Computed values

At the DFT-r2SCAN level, a freestanding sheet of Sb2S3 (antimony sulfide) (using the Sb2Se3 cell parameters) shows a valence band maximum below the vacuum level of 5.52 eV.
At the DFT-PBEsol level, BaSnGe3O9 (P-6c2) (+3.6% biaxial strain parallel to (10-10)) shows an orientationally averaged effective hole mass (harmonic average) of 2.857 m₀, an elastic strain energy of 19.27 meV/atom and an average in-plane stress (tensile positive) of 5.704 GPa.
At the DFT (LDA) level, PtTe2 (platinum ditelluride) (P-3m1) shows a DOS near EF (about ±0.2 eV) of 0.414 states/eV per atom and a Fermi-surface average of vF of 6.087 10⁵ m/s.
At the GW (G0W0 from PBE) level, Ge2SSe (Pmn2_1) shows a calculated Eg^dir of 1.424 eV. Experiment gives Ge2SSe (alloy, Pnma) a smallest direct gap of 1.38 eV (polarised absorption and photoreflectance).
At the PET-OMat-S (machine-learned potential) level, IrCo3 (P-6m2) (-1% biaxial strain parallel to (0001)) shows an average volume per atom of 11.9 Å3/atom.
According to DFT-PBE, zinc-blende ZnSe (F-43m) (-0.5% biaxial strain in the (001) plane) (remark: doubtful) has an out-of-plane strain normal to (001) of 0.573 %.
At the DFT-PBE level, CoSi (Pmmn) shows an electronic DOS g(EF) of 0.598 states/eV per atom, a Fermi-surface average of vF of 2.856 10⁵ m/s, a spin polarization near EF of 13.11 % and a largest local magnetic moment (spin contribution) of 0.401 μ_B.
According to DFT-PBEsol, CsO (Immm) (+2% biaxial strain in the (100) plane) has a lattice parameter a of 4.221 Å, a b-axis length of 6.484 Å, a unit cell dimension c of 7.594 Å, a ρ_calc of 4.759 g/cc, an average nearest-neighbor distance ⟨dNN⟩ of 2.203 Å and a minimum first-shell distance around Cs of 2.910 Å. In experiments on CsO (Immm), a = 4.322 Å (experimental cell quoted beside DFT, on the paper's own axes). In experiments on unstrained CsO (Immm), the density is 4.74 g/cm³ (powder, X-ray density).
According to DFT-PBEsol, PrAu2Al2 (P4/nmm) (-1.5% biaxial strain in the (110) plane) has a largest local magnetic moment (spin contribution) of 2.014 μ_B and an average in-plane stress (tensile positive) of -2.315 GPa.
At the PBE+U level, Mg6Eu2YNi9 (P6/mmm) shows a formation energy from the elements of -0.15 eV/atom.
According to CHGNet 0.3.0+D3(BJ) (machine-learned potential), W2MoS6 (Cm) (+1.2% biaxial strain in the (001) plane) has an average volume per atom of 17.9 Å3/atom.
According to rSCAN, GeV3C3Sn (Pmm2) has a formation energy from the elements of 0.40 eV/atom.
At the PBE+D3(BJ) level, InGaS2 (R3m) (remark: without LO-TO splitting) shows a top zone-centre optical mode of 329 cm-1.
According to DFT (LDA), a freestanding sheet of InSe (indium monoselenide) (biaxial strain ε∥ = +1%) has a CBM effective mass of 0.16 m₀.
According to r²SCAN+rVV10, CdSn3O4 (P4mm) has a CBM effective mass of 0.93 m₀.
According to rev-vdW-DF2, α-germanium selenide (Pnma) has a calculated band gap of 0.63 eV. In experiments on it, the band gap is 1.0 eV (single crystal, optical absorption).